Al1 Au2 Hf1(10-10) surface (space group P63/mmc), 3.8 Å thick film
functional: WC
electron work function: 3.9 eV

WPd6Zn (space group P4/mmm)
functional: PBEsol
D(E) averaged from about 0.4 eV below to about 0.4 eV above E_F: 0.471 states/eV per atom

Pb4 S7 Sn3 (space group C2)
functional: LDA
calculated ε(lowest unoccupied) − ε(highest occupied): 0.000 eV

CaAl2O4 (monocalcium aluminate) (space group P21/m)
functional: r²SCAN
length of lattice vector a: 5.562 angstrom
unit-cell parameter b: 3.758 angstrom
lattice constant c: 7.065 angstrom
measured: a = 5.556, b = 3.763, c = 7.056 Å (on the paper's own axes)